First-principles data

When Na2BiSbO4 (space group C2) is calculated with r2SCAN+D3(BJ), the ε∞ (isotropic average) is 4.439 and the polarization-averaged long-wavelength refractive index is 2.107.
When unstrained VPd3 (I4/mmm) is measured, the volume is 14.34 Å³/atom (diffraction). When VPd3 (space group P63/mmc) (-0.75% biaxial strain in the (0001) plane) is calculated with rVV10, the cell volume per atom is 14.9 Å³ per atom.
When Ba4PBiO (space group I4mm) is calculated with HSE, the heat of formation is -1.60 eV/atom.
We ran GGA-PBEsol on La2Sc4P2S (space group Cm) and found that its density of states within about 0.2 eV of the Fermi energy is 0.946 states/eV per atom.
We ran EAM (force field) on WMo7 (space group Fm-3m) and found that its frequency of the lowest Γ-point optical mode (negative values denote imaginary frequencies) is 88.83 1/cm.
We ran DFT-LDA on Ta11W (space group Cmmm) (+4.5% biaxial strain in the (001) plane) and found that its density of states within about 0.4 eV of the Fermi energy is 1.258 states/eV per atom.
When BaSrCd2 (space group R3m) is calculated with r2SCAN+SOC, the density of states within about 0.2 eV of the Fermi energy is 0.829 states/eV per atom and the avg. Fermi velocity vF is 3.483 10⁵ m/s.
We ran r2SCAN+D3(BJ) on InN (space group F-43m) (+4.5% shear strain between [110] and [001]) and found that its E_strained − E_unstrained is 8.182 meV atom⁻¹ and its shearing stress is 3.793 GPa.
We ran MACE-MPA-0 (machine-learned potential) on CdSnCl6 (space group P312) and found that its cell volume per atom is 26.2 Å³ per atom.
When Ga4Y3N7 (space group R3m) is calculated with r²SCAN, the conduction-band effective mass is 0.34 m_0.
When In2SbSe (space group R-3m) is calculated with PET-OMat-S (machine-learned potential), the G_VRH is 14.40 GPa, the Hill-averaged Young's modulus is 39.31 GPa, the elastic modulus C11 is 64.69 GPa, the elastic modulus C12 is 37.00 GPa, the elastic modulus C13 is 42.02 GPa and the elastic modulus C33 is 64.00 GPa.
We ran vdW-DF3-opt2 on AsS2 (space group Pa-3) and found that its heat of formation is 0.07 eV/atom.
When Sr2HfIrO6 (space group C2/m) is calculated with MACE-MPA-0 (machine-learned potential), the G_VRH is 57.28 GPa, the Hill-averaged Young's modulus is 153.1 GPa, the Voigt-Reuss-Hill Poisson ratio ν_VRH is 0.337, the polycrystalline longitudinal sound velocity is 5.382 km/s, the transverse sound velocity vt of the polycrystalline aggregate is 2.672 km/s and the Debye temperature (elastic) is 376.9 K.
When In2TaNbO8 (space group P2) is calculated with GGA-PBEsol, the length of lattice vector a is 4.845 Å, the lattice parameter b is 5.802 Å, the lattice parameter c is 5.159 Å, the density is 7.232 g/cc, the mean nearest-neighbour (NN) spacing is 1.961 Å and the lattice parameter β (conventional cell) is 91.15 degrees.
We ran SevenNet-l3i5 (machine-learned potential) on Ti6W5Co (space group Immm) and found that its bulk modulus K is 191 GPa.
When Mg2HgO3 (space group C2/m) is calculated with optB88-vdW (remark: doubtful: it includes the strain energy of another functional's geometry), the heat of formation is -2.15 eV/atom.
We ran HSE on MgPb4SSe4 (space group I4/m) and found that its heat of formation is -0.73 eV/atom.
When Mn4PdPtNi4 (space group P4/m) is calculated with GGA-PBEsol, the Voigt-Reuss-Hill Poisson ratio ν_VRH is 0.324, the polycrystalline longitudinal sound velocity is 5.326 km/s, the transverse sound velocity vt of the polycrystalline aggregate is 2.716 km/s and the Debye temperature (elastic) is 392.1 K.
We ran r²SCAN on TiTa2NiAl8 (space group Fmmm) (Fmmm order with 80% unlike pairs) and found that its density is 6.200 g/cc, its mean nearest-neighbour (NN) spacing is 2.692 Å, its length of lattice vector a is 7.825 Å, its lattice parameter b is 7.829 Å and its lattice parameter c is 23.93 Å.
We ran GGA-PBEsol on Ba2Nb3O8 (space group C2/m) and found that its cell volume per atom is 15.2 Å³ per atom.
When CrTe5 (space group Cmmm) is calculated with GGA-PBEsol, the density of states within about 0.2 eV of the Fermi energy is 0.374 states/eV per atom, the electron spin polarization in an energy window around EF is 12.93 %, the largest local magnetic moment (spin contribution) is 3.329 μ_B and the orbital part of the moment on the most strongly magnetic element is 0.008 μ_B.
We ran AM05 on Sn3SSeTe (space group C2) (C2 order with 71% unlike pairs) and found that its calculated band-gap energy is 0.00 eV.
When BaPbTi2O6 (space group Cm) is calculated with r²SCAN, the average distance from the Pb site to its 12 nearest neighbors is 2.834 Å.
We ran r2SCAN+D3(BJ) on C4H6N4O3Se2 (space group P-1) (-0.8% biaxial strain in the (100) plane) and found that its longest O–X distance (X = first-shell neighbor) is 1.614 Å.
We ran r2SCAN+D3(BJ) on W4S4Te3Se (space group Cm) (-2.4% uniaxial strain along [010], other dimensions held) and found that its mean nearest-neighbour (NN) spacing is 2.510 Å, its shortest W nearest-neighbour distance is 2.421 Å and its longest W–X distance (X = first-shell neighbor) is 2.699 Å.
We ran r2SCAN+rVV10 on C16Co3CrNO14 (space group P21/m) (at 4 GPa) and found that its cell volume per atom is 12.5 Å³ per atom.
When Cs2Li4UO6 (space group P-3m1) is calculated with GGA-PBEsol, the hole conductivity effective mass (directional harmonic mean) is 1.399 m_0.
We ran GGA-PBEsol on MgZn7O8 (space group Cm) (-1.6% biaxial strain in the (100) plane) and found that its calculated band-gap energy is 0.95 eV.
We ran MACE-MPA-0 (machine-learned potential) on LuScO3 (space group R3c) and found that its bulk modulus K is 162 GPa.
When ZnAlSbSe (space group R3m) is calculated with GGA-PBEsol, the cell volume per atom is 26.0 Å³ per atom.
In the lab, CuTi (amorphous) shows a Young's modulus of 96.7 GPa (293 K). We ran GGA-PBEsol on B2 CuTi (space group Pm-3m) and found that its density of states within about 0.2 eV of the Fermi energy is 0.897 states/eV per atom, its avg. Fermi velocity vF is 2.848 10⁵ m/s, its electron spin polarization in an energy window around EF is 0.69 %, its G_VRH is 42.82 GPa, its Hill-averaged Young's modulus is 116.7 GPa and its elastic modulus C11 is 168.9 GPa.
When Nb8Ni3Au (space group C2/m) is calculated with MS-PBEl, the density of states within about 0.4 eV of the Fermi energy is 0.786 states/eV per atom.